WMo(010) (Cmmm), 13.5 Å slab
functional: PET-MAD-S 1.6 (machine-learned potential)
surface energy γ: 3.24 J/m^2

In₂AlGaS₂Te₂ (C2)
functional: rVV10
remark: doubtful: it includes the strain energy of another functional's geometry
enthalpy of mixing ΔH_mix from the C2 end members InGaSTe and InAlSTe: 80.76 meV per atom

YCoC₂(010) (Amm2), 4.5 Å slab
functional: PBE
average nearest-neighbor distance ⟨d_NN⟩: 1.761 angstrom
extent of the slab's atomic coordinates along the surface normal: 3.241 angstrom
minimum atomic pair distance r_min: 1.359 angstrom

NiS (P-3m1), neutral S-on-Ni antisite, 36-atom cell, Ni-rich
functional: PBE
ΔE_f: 3.47 eV

Pd₂GeSi(100) (Pmn2₁), 7.0 Å slab
functional: r²SCAN
remark: doubtful: it includes the strain energy of another functional's geometry
surface energy γ: 1.32 J/m^2

WMoN2 (P3m1), In substituting for Mo, 1 in 9
functional: PBEsol
substitution energy E_sub: 1.93 eV

HfSiC2 (R3m), (11-20) surface, 11.5 Å film
functional: HSE06@PBE
E_vac − E_CBM: 2.81 eV

anticotunnite dirubidium sulfide, Hᵢ⁰, S-rich environment, 24 atoms per supercell
functional: r²SCAN+D4
remark: doubtful: it includes the strain energy of another functional's geometry
ΔE_f: 2.06 eV

Bi₄S₃Se₃ (C2/m), two-dimensional crystal, number of layers: 1
functional: PBE+D3(BJ)
ionization potential: 6.11 eV

Hf₃Zr₃N₄O₆ (Cm), V(Zr)⁰ (site 3 of 3), 32-atom supercell, elemental reference states
functional: PBE
ΔE_f: 12.67 eV

Bi₂ScSbSe₂Te₄ (Pm), two-dimensional crystal, 2-layer
functional: MS2
E_vac − E_CBM: 4.51 eV

InGaAsSb(112̄0) (R3m), 8.8 Å slab
functional: PBE
calculated E_g: 0.77 eV

Cd₂Zn₃S₃Te₂ (R3m), In(Cd) (next to 1 S and 3 Te), 25% In-doped
functional: PBE
length of lattice vector a: 4.174 angstrom
lattice constant c: 52.69 angstrom
average distance from the dopant site to its 4 nearest neighbors: 2.862 angstrom
relative change in volume per atom: 1.305 %

WTaS₄ (P6̄m2), Ta(W)⁰, 24 atoms/cell
functional: PBE+D3(BJ)
electronic DOS in a window of about ±0.4 eV centered on the Fermi energy: 0.436 states/eV per atom

Mn₂ZnAl(110) (P4/mmm), 5.7 Å slab
functional: PBEsol
WF: 4.39 eV

aluminum(III) oxide (R3m), Alᵢ⁰, 35 atoms/cell
functional: PBEsol
total spin magnetic moment of the cell: 1 μB
largest local magnetic moment (spin contribution): 0.041 μB

Au₅Sb (R32), V(Au)⁰ (next to 10 Au and 2 Sb), Au-rich environment, 24 atoms per supercell
functional: PET-OMat-S (machine-learned potential)
ΔE_f: 0.23 eV

Ba₂InBi(010) (Amm2), 5.3 Å slab
functional: PBE
electronic DOS in a window of about ±0.2 eV centered on the Fermi energy: 1.575 states/eV per atom

InGaN₂ (P3m1), C(N) (site 2 of 6), 1/18 substitution
functional: AM05
remark: doubtful: it includes the strain energy of another functional's geometry
substitution energy E_sub: 3.52 eV

ScTaO4 (Cmmm), (100) surface, 6.7 Å film
functional: PET-OMAD-S (machine-learned potential)
surface energy γ: 1.50 J/m^2

Nb2CO (P-6m2), (11-20) surface, 4.5 Å film
functional: SevenNet-0 (machine-learned potential)
surface energy γ: 1.63 J/m^2

wurtzite gallium mononitride(101̄0), 8.4 Å slab
functional: PBE
calculated E_g: 1.50 eV
observed: bulk GaN (wurtzite, P63mc): band gap 3.4 eV (optical)

SnSi₅ (Pm)
functional: PBEsol
enthalpy of formation: 0.09 eV per atom

Sr₂TiReO₆ (Fm3̄m), Ca(Sr), 1/8 substitution
functional: PBEsol
length of lattice vector a: 7.839 angstrom
average distance from the dopant site to its 12 nearest neighbors: 2.752 angstrom
relative change in volume per atom: -0.410 %